Computed values

compound	symmetry	case	observed	method	remark	result
SnSi3	P-4m2, no. 115	uniaxial strain ∥ [110]: +1.5%	-	GFN1-xTB (tight binding)	-	strain energy E_s 1.131 meV/atom; axial stress under uniaxial loading (tensile positive) 0.993 GPa
SnZrS3Te	P3m1, no. 156	-1.5% equibiaxial strain in (0001), other strain components zero	-	PBE+D3(BJ)	-	N(E) within ~0.4 eV of E_F 0.260 states/eV per atom; strain energy E_s 4.253 meV/atom; half-trace of the in-plane stress tensor (compression negative) -1.806 GPa
VNbN2	P3m1, no. 156	under uniaxial strain of +2% in the [1-100] direction, other dimensions fixed	-	vdW-DF-cx	-	Fermi velocity averaged over the Fermi surface 2.617 10⁵ m/s
GaB2N2P	Cm	-	-	rev-vdW-DF2	-	ΔE_f -0.40 eV per atom
AgNa3O	Pm-3m, no. 221	-	-	LDA	doubtful: the gap is so narrow that the bands may be inverted	hole effective mass (harmonic mean over directions) 0.285 m_e
SnZrPb2O6	P4/mmm, no. 123	-	-	PBEsol	-	lattice parameter along the a axis 4.122 Å; unit-cell parameter c 8.159 Å; D_calc 8.629 g/cm3; mean nearest-neighbor separation 2.210 Å
Cu3NiAl4	R3	-	-	PBEsol	-	D_calc 5.736 g/cm3; mean nearest-neighbor separation 2.450 Å
WZrCB	R3m, no. 160	-	-	PBE	-	N(E) within ~0.2 eV of E_F 0.403 states/eV per atom; Fermi velocity averaged over the Fermi surface 4.508 10⁵ m/s
berlinite aluminum phosphate	-	biaxially strained by +2% in the (0001) plane	unstrained AlPO4 (P3121): density = 2.57 g/cm³ (printed as specific gravity); unstrained AlPO4 (berlinite (α-quartz type), P3121): a = 4.942, c = 10.97 Å (298 K, X-ray diffraction)	PBE	-	lattice parameter along the a axis 5.157 Å; unit-cell parameter c 11.12 Å; D_calc 2.373 g/cm3; mean nearest-neighbor separation 1.585 Å; min. P–1NN distance 1.549 Å; maximum distance from P to its first-shell neighbors 1.551 Å
TiHfCl8	P2, no. 3	uniaxial strain ∥ [001]: -1.5%	-	HSE06	-	calculated E_gap 3.68 eV
W5MoN6	Imm2	+1.5% biaxial strain in the (001) plane	-	r2SCAN	-	N(E) within ~0.4 eV of E_F 0.387 states/eV per atom; strain energy E_s 10.72 meV/atom; half-trace of the in-plane stress tensor (compression negative) 10.96 GPa
NiCoSi4	P4/mmm, no. 123	pressure: 3 GPa	-	PBEsol	-	N(E) within ~0.2 eV of E_F 0.180 states/eV per atom
zinc germanium nitride	R3m, no. 160	pressure: 6 GPa	ZnGeN2 (Pna21) at ambient pressure: volume = 11.40 Å³/atom (diffraction)	PBEsol	-	cell volume per atom 11.2 Å³/atom
RhFe3N	Pm-3m, no. 221	biaxially strained by +1.6% in the (111) plane	-	LDA	-	lattice parameter along the a axis 3.736 Å; D_calc 9.062 g/cm3; mean nearest-neighbor separation 2.018 Å; min. Rh–1NN distance 2.616 Å; maximum distance from Rh to its first-shell neighbors 2.667 Å; strain perpendicular to the (111) plane -1.364 %
WTiSi4	Amm2, no. 38	uniaxial strain ∥ [100]: +1%	-	PBEsol	-	cell volume per atom 13.8 Å³/atom
Cs4Au6S5	P31m	-1.5% uniaxial strain along [11-20]	-	HSE06@PBE	-	calculated E_gap 3.12 eV
wurtzite GaAs	P63mc	-	GaAs (F-43m): bulk modulus = 75.4 GPa (single crystal, 298 K, from single-crystal elastic constants)	MACE-MPA-0 (machine-learned potential)	-	compression modulus 66 GPa
AlGa3AsP2Sb	Pmm2, no. 25	-	-	PBEsol	-	calculated E_gap 0.48 eV
HfTiV2Si4	Pmmm	-	-	PET-MAD-S 1.6 (machine-learned potential)	-	compression modulus 137 GPa
V2BiYO8	I-4m2, no. 119	+3% equibiaxial strain in (110), other strain components zero	unstrained Bi0.5Y0.5VO4 (alloy, I41/amd): band gap = 2.7 eV (diffuse reflectance onset)	mBJ	-	calculated E_gap 3.47 eV
orthorhombic iron selenide	Cmme, no. 67	biaxially strained by +0.75% in the (001) plane	-	LDA	-	N(E) within ~0.4 eV of E_F 0.729 states/eV per atom; max. atomic spin moment m_s 1.685 Bohr magnetons
AuNi	C2/m, no. 12	biaxially strained by -2% in the (100) plane	-	PBEsol	-	N(E) within ~0.2 eV of E_F 1.171 states/eV per atom; spin polarisation near the Fermi level -57.30 %; max. atomic spin moment m_s 0.328 Bohr magnetons; half-trace of the in-plane stress tensor (compression negative) -6.633 GPa
Pb4CCl4	I4/mmm, no. 139	-	-	PET-OMAD-S (machine-learned potential)	-	Voigt–Reuss–Hill shear modulus 4.44 GPa; Hill Young's modulus E_H 12.91 GPa; c11 62.39 GPa; c12 44.39 GPa; c13 41.29 GPa; c33 54.39 GPa
Sn2NiCuAg4	Pm, no. 6	biaxially strained by -2.4% in the (001) plane	-	PBEsol	-	calculated E_gap 0.00 eV